{"formula": "orthorhombic Ga2BN2P", "sg": "Imm2, orthorhombic", "xc": "PBEsol0", "computed band-gap energy [eV]": 2.84}
{"formula": "tetragonal Ti3RePd2", "sg": "P4/mmm, tetragonal", "case": "lattice parameters set to Ti3ReNi2 values", "xc": "DFT (LDA)", "computed band-gap energy [eV]": 0.00}
{"formula": "PbCd2Te3", "sg": "Pmn21", "xc": "GW (G0W0@r2SCAN)", "computed band-gap energy [eV]": 1.82}
{"formula": "hexagonal cadmium selenide", "measured": "band gap = 1.74 eV (300 K)", "xc": "r2SCANh", "computed band-gap energy [eV]": 1.63}
{"formula": "rhombohedral Sr2RuGa", "sg": "R3m, rhombohedral", "case": "under 4.5 GPa", "xc": "hybrid DFT (HSE06)", "computed band-gap energy [eV]": 0.00}
{"formula": "tetragonal RuRh2In3", "sg": "P4/mmm, tetragonal", "xc": "DFT (LDA)", "computed band-gap energy [eV]": 0.00}
{"formula": "RaSrSTe", "sg": "R3m", "case": "+3% uniaxial strain along [0001], other dimensions held", "xc": "B3LYP", "computed band-gap energy [eV]": 2.98}
{"formula": "trigonal CdZn5Se6", "sg": "P3m1, trigonal", "case": "lattice parameters set to MgZn5Se6 values", "measured": "unstrained CdZn5Se6 (alloy, F-43m): band gap = 2.43 eV (295 K, free-exciton photoluminescence)", "xc": "SOGGA", "computed band-gap energy [eV]": 0.87}
{"formula": "rhombohedral CsKIn2Cl6", "sg": "R3, rhombohedral", "xc": "r2SCAN+D3(BJ)-ATM", "computed band-gap energy [eV]": 2.26}
{"formula": "hexagonal RbCuTe", "sg": "P-6m2, hexagonal", "xc": "DFT-PBEsol", "computed band-gap energy [eV]": 0.52}
{"formula": "TlCdRhF6", "sg": "P312", "xc": "rMS-RPBEl", "computed band-gap energy [eV]": 2.37}
{"formula": "rhombohedral Ge4SnSe3Te2", "sg": "R3m, rhombohedral", "xc": "GW (G0W0@r2SCAN)", "computed band-gap energy [eV]": 0.54}
{"formula": "hexagonal LiTaSe2", "sg": "P-6m2, hexagonal", "xc": "PBE0-1/3", "computed band-gap energy [eV]": 1.92}
{"formula": "CaPb2Br2Cl4", "sg": "Cm", "xc": "rVV10", "computed band-gap energy [eV]": 3.22}
{"formula": "monoclinic BaPd2Sn2", "sg": "C2/m, monoclinic", "xc": "DFT (r2SCAN)", "computed band-gap energy [eV]": 0.00}
{"formula": "orthorhombic Sc6AlN7", "sg": "Immm, orthorhombic", "case": "under biaxial strain of +1.6% in the (001) plane, other dimensions fixed", "xc": "DFT (r2SCAN)", "computed band-gap energy [eV]": 0.56}
{"formula": "orthorhombic tin(IV) sulfide", "sg": "Pna21, orthorhombic", "measured": "SnS2 (CdI2 type, P-3m1): band gap = 2.22 eV (single crystal, 300 K, indirect, allowed transitions, optical absorption)", "xc": "DFT (r2SCAN)", "computed band-gap energy [eV]": 2.24}
{"formula": "trigonal Sn2SiGe3", "sg": "P3m1, trigonal", "xc": "optB88-vdW", "computed band-gap energy [eV]": 0.00}
{"formula": "HfSi3C4", "sg": "R3m", "xc": "OFR2", "computed band-gap energy [eV]": 1.33}
{"formula": "NbRu2Al", "sg": "Fm-3m", "case": "+0.5% biaxial strain in the (001) plane", "xc": "r2SCAN+D3(BJ)", "computed band-gap energy [eV]": 0.00}
{"formula": "orthorhombic Cu2SiS3", "sg": "Cmc21, orthorhombic", "measured": "Cu2SiS3 (phase not stated): band gap = 2.56 eV", "xc": "hybrid DFT (HSE06)", "computed band-gap energy [eV]": 2.41}
{"formula": "W3MoS4O4", "sg": "Pm", "case": "-1% uniaxial strain along [100]", "xc": "HSE06+D3(BJ)", "computed band-gap energy [eV]": 1.34}
{"formula": "monoclinic Hg3ZnSeTe3", "sg": "Pm, monoclinic", "xc": "DFT (LDA)", "computed band-gap energy [eV]": 0.00}
{"formula": "MoSi2-type Ti2Pd", "xc": "DFT-PBEsol", "computed band-gap energy [eV]": 0.00}